First-principles data

SnAuPd (I4/mmm, #139) by PBEsol → second-order elastic constant C33 228.5 GPa, second-order elastic constant C44 17.51 GPa, ν (Hill average) 0.397, longitudinal sound speed in the polycrystalline material 3.640 km/s, transverse elastic wave velocity in the polycrystal 1.506 km/s, Debye temperature from elastic wave velocities 191.8 K
Co₂HfSi₂ (I4/mmm, #139) by PBEsol → second-order elastic constant C33 356.5 GPa, second-order elastic constant C44 120.6 GPa, maximum zone-centre vibrational frequency of the computational cell 535.5 cm^-1, ν (Hill average) 0.266, longitudinal sound speed in the polycrystalline material 6.309 km/s, transverse elastic wave velocity in the polycrystal 3.562 km/s
CuAu-I AlGaAs₂, -1.2% uniaxial strain along [001] by PBEsol → second-order elastic constant C33 106.1 GPa, second-order elastic constant C44 53.36 GPa, strain-induced change in total energy 0.766 meV atom⁻¹, uniaxial normal stress (compression negative) -0.877 GPa, ν (Hill average) 0.260, longitudinal sound speed in the polycrystalline material 5.302 km/s
Al₂GaN₂As (I4̄m2, #119) by PBEsol → second-order elastic constant C33 175.9 GPa, second-order elastic constant C44 79.09 GPa, ν (Hill average) 0.314, hardness (Vickers, empirical estimate) 8.465 GPa, longitudinal sound speed in the polycrystalline material 6.827 km/s, transverse elastic wave velocity in the polycrystal 3.553 km/s
rutile SnO₂ (P4₂/mnm, #136), -1% biaxial strain in the (001) plane by PBEsol → second-order elastic constant C33 407.7 GPa, second-order elastic constant C44 93.69 GPa, strain-induced change in total energy 2.464 meV atom⁻¹, average in-plane normal stress (+ tensile, − compressive) -3.041 GPa, ν (Hill average) 0.311 [experiment: unstrained SnO2 (P42/mnm): C33 = 449.6 GPa (single crystal), Poisson's ratio = 0.29 (single crystal, Voigt-Reuss-Hill average of ultrasonic elastic constants); unstrained SnO2 (cassiterite (rutile structure), P42/mnm): C44 = 103.1 GPa (298 K)]
PbFCl-type BaFI by PBEsol → second-order elastic constant C33 34.93 GPa, second-order elastic constant C44 21.39 GPa, ν (Hill average) 0.284, longitudinal sound speed in the polycrystalline material 3.172 km/s, transverse elastic wave velocity in the polycrystal 1.743 km/s, Debye temperature from elastic wave velocities 190.5 K [experiment: C33 = 31.9 GPa (sound velocities), C44 = 19.2 GPa (sound velocities)]
InBN₂ (P4̄m2, #115), +1% biaxial strain in the (001) plane by PBEsol → second-order elastic constant C33 405.5 GPa, second-order elastic constant C44 118.2 GPa, strain-induced change in total energy 1.985 meV atom⁻¹, average in-plane normal stress (+ tensile, − compressive) 3.432 GPa, ν (Hill average) 0.273, longitudinal sound speed in the polycrystalline material 7.499 km/s
NbHf₂C₂N (P3m1, #156) by r2SCAN → second-order elastic constant C33 498.5 GPa, second-order elastic constant C44 201.3 GPa, direction-averaged Drude plasma frequency 4.518 eV, basal-plane Drude plasma energy ħω_p 4.982 eV, ωp ∥ c 3.404 eV, direction-averaged resistivity scaling figure of merit (ρ0λ) 15.82 10⁻¹⁶ Ω m²
θ-Al2Cu (I4/mcm), at 6 GPa by PBEsol → second-order elastic constant C33 233.7 GPa, second-order elastic constant C44 35.35 GPa, ν (Hill average) 0.333, longitudinal sound speed in the polycrystalline material 6.540 km/s, transverse elastic wave velocity in the polycrystal 3.270 km/s, Debye temperature from elastic wave velocities 455.6 K [experiment: Al2Cu (I4/mcm) at ambient pressure: Poisson's ratio = 0.34, Debye temperature = 402 K (single crystal, from elastic constants, pulse-echo-overlap elastic constants at 4.2 K)]
PtCuAl2 (P-6m2) by PBEsol → second-order elastic constant C33 281.4 GPa, second-order elastic constant C44 62.36 GPa, ν (Hill average) 0.343, longitudinal sound speed in the polycrystalline material 4.870 km/s, transverse elastic wave velocity in the polycrystal 2.382 km/s, Debye temperature from elastic wave velocities 328.9 K
Al₅TaTi₂ (P4/mmm, #123) by PBEsol → second-order elastic constant C33 219.3 GPa, second-order elastic constant C44 101.1 GPa, ν (Hill average) 0.228, longitudinal sound speed in the polycrystalline material 6.578 km/s, transverse elastic wave velocity in the polycrystal 3.904 km/s, Debye temperature from elastic wave velocities 513.4 K
Al₂Nb₄CN (P3̄m1, #164) by PBEsol → second-order elastic constant C33 299.9 GPa, second-order elastic constant C44 143.3 GPa, ν (Hill average) 0.267, longitudinal sound speed in the polycrystalline material 6.843 km/s, transverse elastic wave velocity in the polycrystal 3.858 km/s, Debye temperature from elastic wave velocities 529.3 K